Simulation summary

crystal & space group & case & measured & method & calculated electronic band gap [eV] \\
\hline
magnesium tin oxide (Mg$_2$SnO$_4$) & Cmc2$_1$ & - & - & DFT-HSE06 & 4.3 \\
Ba$_2$MgAl$_7$ intermetallic & P$\bar{4}$m2 & - & - & DFT-r2SCAN & 0.0 \\
Al2InGa2As5 & Cm & - & - & DFT-HSE06 & 1.5 \\
anatase (TiO$_2$) & - & - & band gap 3.14 eV (anatase, powder, single-beam photoacoustic spectroscopy) & PBE0 & 4.4 \\
Ge1 Si4 Sn1 & I$\bar{4}$m2 & -0.75% (001) biaxial strain & - & r2SCAN0 & 1.6 \\
S2 Sc2 Se1 & Immm & +1% [001] uniaxial strain & - & DFT-HSE06 & 2.1 \\
Ag1 Li1 Se6 Sr2 Y2 & Amm2 & - & - & r2SCAN+SOC & 1.8 \\
Br2 Pb2 Te1 & R$\bar{3}$m & fixed Pb$_2$TeI$_2$ cell & - & DD-RSH-CAM & 2.7 \\
CaAgSn intermetallic & C2 & - & - & MS2 & 0.0 \\
Se1 Te2 & P6$_3$mc & +1% [1$\bar{1}$00] uniaxial strain & - & DSH & 0.7 \\
ordered Ba$_{0.5}$Sr$_{0.5}$CuGa & P$\bar{3}$m1 & - & - & DFT-HSE06 & 0.0 \\
Ge2 Pb1 Te3 & Cm & -2% (001) biaxial strain & - & DD-r2SCANH & 0.8 \\
B2 O6 Si1 Zn1 & R$\bar{3}$ & - & - & DFT-PBEsol & 5.2 \\
YScO3 & R32 & - & YScO3 (amorphous): band gap 6.0 eV (film) & DD-RSH-CAM & 7.6 \\
Ag1 Ge1 Sb1 & F$\bar{4}$3m & - & - & DFT-HSE06 & 0.0 \\
Al6 As5 Sb1 & P3m1 & +3% (0001) biaxial strain & - & DFT-HSE06 & 1.4 \\
manganese titanium fluoride (MnTiF$_6$) & Fm$\bar{3}$m & uniaxial ε_[111] = +2%, ε$_⊥$ = 0 & - & DFT-HSE06 & 4.1 \\
Ca4SSe3 & Cmmm & - & - & DFT-HSE06 & 3.1 \\
cubic Si$_3$N$_4$ & - & +1% (111) biaxial strain & unstrained Si3N4 (Fd-3m): band gap 5.05 eV & sX-LDA & 4.3 \\
barium copper zinc germanide (Ba$_2$CuZnGe$_2$) & P$\bar{6}$m2 & - & - & TM & 0.0 \\
zinc oxide (ZnO) & R3m & uniaxial ε_[0001] = +4.5%, ε$_⊥$ = 0 & unstrained ZnO (P63mc): band gap 3.37 eV (powder, 10 K, photoluminescence) & PBEsol+D3(BJ) & 0.8 \\
scandium oxide (Sc$_6$O) & P$\bar{3}$1m & uniaxial ε_[0001] = -4.5%, ε$_⊥$ = 0 & - & DFT-r2SCAN & 0.0 \\
Ta$_2$CrRu intermetallic & Fm$\bar{3}$m & - & - & DFT-r2SCAN & 0.0 \\
WCoPt intermetallic & Imm2 & -1% [010] uniaxial strain & - & DFT-HSE06 & 0.0 \\